First-principles data

With DFT-HSE06, we obtain for Ti2GaC (space group R3m, #160) a formation energy of -0.87 eV per atom.
With r2SCAN0, we obtain for Sc3VO4Cl4 (space group Fmm2, #42) a calculated band gap of 4.67 eV.
Calculations on Mo2Al (space group P6_3/mmc, #194) with SevenNet-l3i5 (machine-learned potential) (remark: without LO-TO splitting) yield a highest zone-center phonon of 333 cm⁻¹.
With DFT-PBEsol, we obtain for CdMgSSe (space group R3m, #160) (+1.5% (0001) biaxial strain) (remark: doubtful) a static dielectric constant of 8.8.
With DFT-PBEsol, we obtain for Hf4Al (space group I4/m) a formation energy of -0.14 eV per atom.
Calculations on Ca3SeC3 (space group Cmmm, #65) (uniaxial strain ∥ [010]: +1%) with DFT-PBEsol yield a lowest optical phonon at the zone centre (negative if imaginary) of 48.08 cm⁻¹.
With HISS, we obtain for CGe2Si5 (space group I-42m, #121) (strained +0.75% in shear between [110] and [001]) a calculated smallest direct gap of 1.177 eV, an energy relative to the unstrained cell of 0.328 meV/atom and a shear stress of 0.807 GPa.
Calculations on ordered Ta2Mo0.5W0.5 (space group Cmmm, #65) with EAM (force field) yield a transverse speed of sound in a polycrystal of 2.291 km/s and an elastic Debye temperature of 296.5 K.
With DFT-r2SCAN, we obtain for Ti2S (space group P-3m1, #164) a formation energy of -1.08 eV per atom.
Calculations on Ag2CdTiTe4 (space group I-42m, #121) with DFT-r2SCAN yield a density of 5.666 g/cm³, a mean distance to the nearest neighbour of 2.697 Å, a lattice constant a of 6.392 Å, a lattice constant c of 12.71 Å and a mean distance from the Ti site to its 4 nearest neighbours of 2.628 Å.
Calculations on HfTiVInC (space group Pmmm, #47) with DFT-HSE06 yield a volume of 15.5 Å³ per atom.
Calculations on Cs2PdCl4 (space group P4/mmm) with AM05 (remark: doubtful) yield a hole mass (harmonic mean over directions) of 4.591 m_e.
With DFT-PBEsol, we obtain for CdMg3S3Se (space group Pmm2, #25) (remark: without LO-TO splitting) a highest zone-center phonon of 376 cm⁻¹.
With DFT-HSE06, we obtain for Y2Ti2SiGe (space group Imma) a volume of 20.7 Å³ per atom.
Calculations on zinc-blende beryllium selenide (+0.8% (110) biaxial strain) with PBEsol on HSE06 bands+SOC yield an electron mobility at 300 K (mean over directions) of 442.7 cm²/(V s), an electron mobility at 300 K (in the strained plane, on average) of 462.4 cm²/(V s), an electron mobility at 300 K (normal to the strained plane) of 403.3 cm²/(V s), a hole mobility at 300 K (mean over directions) of 254.3 cm²/(V s), a hole mobility at 300 K (in the strained plane, on average) of 181.8 cm²/(V s) and a hole mobility at 300 K (normal to the strained plane) of 399.5 cm²/(V s).
With DFT-r2SCAN, we obtain for SnGe7Si4 (space group P1, #1) (remark: without LO-TO splitting) a highest zone-center phonon of 466 cm⁻¹.
Calculations on Pb3Zn2STe4 (space group Cm) with DFT (LDA) yield a hole mass (harmonic mean over directions) of 0.632 m_e.
Calculations on CoPdPt2N (space group P4/mmm, #123) (using the CoPdNi2N cell parameters) with DFT-HSE06 yield a calculated band gap of 0.00 eV.
With DFT-HSE06, we obtain for VNbWC3 (space group I4mm, #107) (remark: without LO-TO splitting) a highest zone-center phonon of 781 cm⁻¹.
With optPBE-vdW, we obtain for Ca2InSbO6 (space group C2/m, #12) (-1.6% (100) biaxial strain) a volume of 12.9 Å³ per atom.
With PET-OMAD-S (machine-learned potential), we obtain for MgZn3S2Te2 (space group R3m, #160) (remark: without LO-TO splitting) a highest zone-center phonon of 328 cm⁻¹.
Calculations on Mn3GaN (space group Pm-3m) with MACE-MPA-0 (machine-learned potential) (remark: without LO-TO splitting) yield a highest zone-center phonon of 570 cm⁻¹.
Calculations on ordered Mg0.5Zn0.5Se (space group P-4m2, #115) (superlattice, 2/2 stacking) with DFT-r2SCAN yield a mean lattice thermal conductivity at 300 K of 12.57 W/(m K), a lattice thermal conductivity across the c axis at 300 K of 13.71 W/(m K), a lattice thermal conductivity along the c axis at 300 K of 10.30 W/(m K) and a mean lattice thermal conductivity at 300 K with a single isotope of each element of 13.31 W/(m K).
Calculations on BaCd2O3 (space group P-3m1, #164) with optPBE-vdW yield a formation energy of -1.67 eV per atom.
Measurements on unstrained VO2 (monoclinic) find a band gap of 0.7 eV (semiconducting phase below 68 C). Calculations on paramontroseite vanadium dioxide (-2% (001) biaxial strain) with PBEsol+DMFT yield a calculated band gap of 0.00 eV.
Calculations on Mg3HgS3Te (space group Pmm2, #25) with DFT-PBEsol (remark: doubtful) yield a hole mass (harmonic mean over directions) of 0.489 m_e.
Calculations on ZrTaSeTe3 (space group P3m1, #156) (+1% (0001) biaxial strain) with r2SCAN+D3(BJ) yield a volume of 27.9 Å³ per atom.
Experiment gives unstrained PtS (P42/mmc) an optical gap of 1.4 eV (at an unstated temperature, by diffuse reflectance). Calculations on tetragonal platinum(II) sulfide (strained +1.5% in shear between [110] and [001]) with revPBE0 yield a calculated band gap of 2.39 eV.
Calculations on Nb2VRh (space group P4/mmm, #123) (+4.5% (001) biaxial strain) with PET-OMAD-S (machine-learned potential) (remark: without LO-TO splitting) yield a highest zone-center phonon of 257 cm⁻¹.
Calculations on CuAgSn2N2O2 (space group Pm) (on the lattice of CuAgGe2N2O2) with DFT-HSE06 (remark: doubtful) yield a calculated smallest direct gap of 1.593 eV.
When Fe3Pt (Pm-3m) is measured, the saturation moment per atom is 2.2 μB (Cu3Au (L1_2) type, ordered, extrapolated to 0 K, magnetization). With DFT-HSE06, we obtain for L12 Fe3Pt a magnetic moment of 2.45 μB per atom.
Calculations on MgLa2GeO6 (space group R-3, #148) (uniaxial [11-20] strain of +3%, laterally clamped) with DFT-r2SCAN yield a static dielectric constant of 28.0.